DFT results

MEAM (force field) run on CsCl-type CoFe, -3% uniaxial strain parallel to [110] finished: mean atomic volume = 11.6 Å³/atom; vs experimental value: unstrained CoFe (Pm-3m): volume = 11.66 Å³/atom (diffraction)